| compound | space group | case | theory | remark | result | measured |
|---|---|---|---|---|---|---|
| InCdPdPt | Pmmm | - | RPA@r²SCAN | - | formation energy per atom -0.5 eV per atom | - |
| CoTi2 | I4/mmm | +2.4% uniaxial deformation along [110] | LDA | - | net magnetization 0.0 μB per atom | - |
| CuAsN2 | P1 | - | SCAN | doubtful: it includes the strain energy of another functional's geometry | energy per atom referenced to the I-42d atomic arrangement 169.3 meV per atom | - |
| Bi4CsTe6 | C2/m | (100) in-plane biaxial strain of +2% | HSE06 | - | calculated E_g 0.8 eV | unstrained Bi4CsTe6 (C2/m): band gap 0.1 eV (approximate value) |
| KCsTeSe | P3m1 | - | PBEsol+D3(BJ) | - | calculated direct band gap 0.882 eV | - |
| VWTa2Te8 | P3m1 | - | r²SCAN+rVV10 | - | largest local spin magnetic moment μ_spin 1.275 Bohr magnetons | - |
| In4ZnP4S | R3m | - | SevenNet-0 (machine-learned potential) | - | mean atomic volume 25 Å³ per atom | - |
| Ti2Ta3V3 | Immm | at 10 GPa | N12 | - | near-Fermi-level density of states (DOS, window half-width ≈ 0.2 eV) 1.574 states/eV per atom | - |
| Sn2STe3 | P-3m1 | - | rev-vdW-DF2 | doubtful | mean atomic volume 29 Å³ per atom | - |
| AuSmO3 | Pm-3m | - | PBEsol | - | mass per unit volume 9.838 g/cm^3; mean nearest-neighbour distance 2.196 Å; lattice parameter a 4.056 Å; avg. NN distance at the Au site (6 neighbors) 2.028 Å | - |
| anatase (TiO2) | - | sheared by +2.25% between the [001] and [100] axes | HSE06 | - | calculated direct band gap 4.024 eV; hole conductivity effective mass (directional harmonic mean) 1.417 m_0; elastic strain energy 0.939 meV per atom; τ 1.190 GPa | unstrained TiO2 (anatase, I41/amd): smallest direct gap 3.98 eV (experiment quoted from earlier work), hole mass 0.8 m_e |
| tetragonal perovskite HfSrO3 | - | -0.75% uniaxial deformation along [110] | r2SCAN | - | mean atomic volume 14 Å³ per atom | - |
| Ga4InP2As3 | Imm2 | - | r2SCAN | - | formation energy per atom -0.4 eV per atom | - |
| CaFeIrGe2 | I-4m2 | -0.75% biaxial strain in the (100) plane | r2SCAN | - | mean atomic volume 17 Å³ per atom | - |
| Sb3Ga3N5As | P3m1 | - | PBEsol | - | mean atomic volume 17 Å³ per atom | - |
| BiCa8SbTe4Br2 | C222 | - | r2SCAN | - | mean atomic volume 32 Å³ per atom | - |
| PdAuSc | P4/mmm | - | r2SCAN | - | elastic constant C33 213.4 GPa; elastic constant C44 51.54 GPa; Poisson's ratio (Voigt–Reuss–Hill average) 0.363 | - |
| NiGaGe2O6 | R3 | - | r2SCAN | - | mass per unit volume 6.072 g/cm^3; mean nearest-neighbour distance 1.915 Å; lattice parameter a 5.025 Å; c lattice constant 13.87 Å; avg. NN distance at the Ge site (6 neighbors) 2.019 Å | - |
| antiperovskite SnBa3O | Pm-3m | external pressure of 2 GPa | r2SCAN | - | mean atomic volume 31 Å³ per atom | SnBa3O (Pm-3m) at ambient pressure: volume 32.34 Å³/atom (diffraction) |
| CuAlCo5 | I4mm | (001) in-plane biaxial strain of -0.8% | EAM (force field) | doubtful: it relaxed to a cell whose proportions differ from the given one's by over 8% | elastic strain energy 0.556 meV per atom; average of the two in-plane principal stresses (tension taken as positive) -0.945 GPa | - |
| RuTa | P4/mmm | +1.5% uniaxial deformation along [001] | r2SCAN | - | lattice parameter a 3.032 Å; c lattice constant 3.448 Å; mass per unit volume 14.78 g/cm^3; mean nearest-neighbour distance 2.751 Å; minimum distance from Ta to its nearest neighbors 2.751 Å; longest Ta bond length in the first coordination shell 3.448 Å | unstrained RuTa (L1_0, P4/mmm): density 14.83 g/cm³; unstrained RuTa (P4/mmm): a = 3.02, c = 3.37 Å (diffraction) |
| Mo3TaSe6Te2 | Cm | +1% uniaxial deformation along [100] | rVV10 | - | near-Fermi-level density of states (DOS, window half-width ≈ 0.4 eV) 0.422 states/eV per atom; elastic strain energy 0.318 meV per atom; axial stress under uniaxial loading (tensile positive) 0.401 GPa | - |
| IrFe3 | P63/mmc | (0001) in-plane biaxial strain of +3% | r2SCAN | doubtful | elastic strain energy 38.74 meV per atom | - |
| Mo5V4Al | P4/mmm | using the AlNb4Mo5 cell parameters | r2SCAN | - | calculated E_g 0.0 eV | - |
| Re2W2S7Te | Pm | - | rVV10 | - | calculated E_g 0.0 eV | - |
| rock-salt InN | Fm-3m | - | MACE-MPA-0 (machine-learned potential) | - | formation energy per atom 0.3 eV per atom | InN (P63mc): formation enthalpy -4.8 kcal/mol (298 K) |
| YSc2AlC | P4/mmm | - | LDA | - | near-Fermi-level density of states (DOS, window half-width ≈ 0.2 eV) 0.321 states/eV per atom | - |
| ZnWO4 | Pnc2 | - | r2SCAN | - | energy per atom referenced to the P2/c atomic arrangement 62.54 meV per atom | - |
| infinite-layer CoCaO2 | P4/mmm | external pressure of 4 GPa | PBEsol | - | calculated E_g 0.0 eV | - |
| RuMnSc4 | Pmmn | - | PET-OMat-S (machine-learned potential) | - | frequency of the lowest Γ-point optical mode (negative values denote imaginary frequencies) 48.22 cm⁻¹ | - |
| Pb7S3SeTe3 | R3m | - | SevenNet-0 (machine-learned potential) | - | mean atomic volume 31 Å³ per atom | - |
| CsCl-type BaO | - | - | PBEsol | - | electron effective mass 0.44 m_0 | BaO (phase not stated): electron mass 0.59 m_e (600 K, Hall mobility) |